r2SCAN+D3(BJ) run on MgInAl (I4mm) finished: density of states within about 0.4 eV of the Fermi level = 0.423 states/eV per atom
DFT (PBEsol) run on (10-10)-oriented LiGaPb2O6 surface (P-31m, no. 162), slab thickness = 9.3 Å finished: surface energy = 1.16 J/m2
r2SCAN+SOC run on Al2C (P6_3/mmc, no. 194), Pb(Al) defect, sublattice concentration 1/36 finished: substitution energy = 3.18 eV
PET-OMAD-S (machine-learned potential) run on YCuHf2N4 (Cmcm) finished: shear modulus (Hill average) = 129.2 GPa, Young's modulus (Hill average) = 322.0 GPa, highest zone-centre vibration of the computed cell = 729.6 cm⁻¹, Poisson's ratio (Hill average) = 0.246, longitudinal speed of sound in a polycrystal = 6.188 km/s, transverse speed of sound in a polycrystal = 3.589 km/s
r2SCAN meta-GGA run on Zr2AuAl3 (R-3m, no. 166), neutral Al(Au) defect, 48 atoms/cell finished: density of states within about 0.4 eV of the Fermi level = 0.631 states/eV per atom
HSE12s run on CaIr2B2, slab model of the (010) surface, ~9 Å thick, outermost Ca replaced by Sr finished: calculated band gap = 0.00 eV
r2SCAN+rVV10 run on InCrO3 (R-3) finished: largest spin moment on one atom = 2.588 μB; vs experiment: InCrO3 (Pnma): ordered moment = 2.5 μB (for Cr, at 1.5 K, by neutron diffraction, on a polycrystal)
HSE06 hybrid DFT run on Ti2ZrMoC4 (R3m, no. 160), neutral V(C) defect (next to 3 Mo and 3 Ti), 32-atom simulation cell, with respect to the elemental phases (remark: doubtful: it includes the strain energy of another functional's geometry) finished: defect formation energy = -0.28 eV
HSE06+D3(BJ) run on 6R-TaSe2 (R3m, no. 160) finished: density of states within about 0.4 eV of the Fermi level = 0.431 states/eV per atom
AM05 run on (10-10)-oriented Ti3In3Al2 surface (P-62m, no. 189), slab thickness = 12.8 Å finished: work function = 3.53 eV
r2SCAN+SOC run on Ag2GaGeTe4 (I-4), neutral Ga vacancy, 32-atom cell finished: density of states within about 0.4 eV of the Fermi level = 0.273 states/eV per atom
HSE06 hybrid DFT run on (100)-oriented SrLa4Te5 surface (I4/mmm, no. 139), slab thickness = 9.1 Å (remark: doubtful: it includes the strain energy of another functional's geometry) finished: surface energy = 0.70 J/m2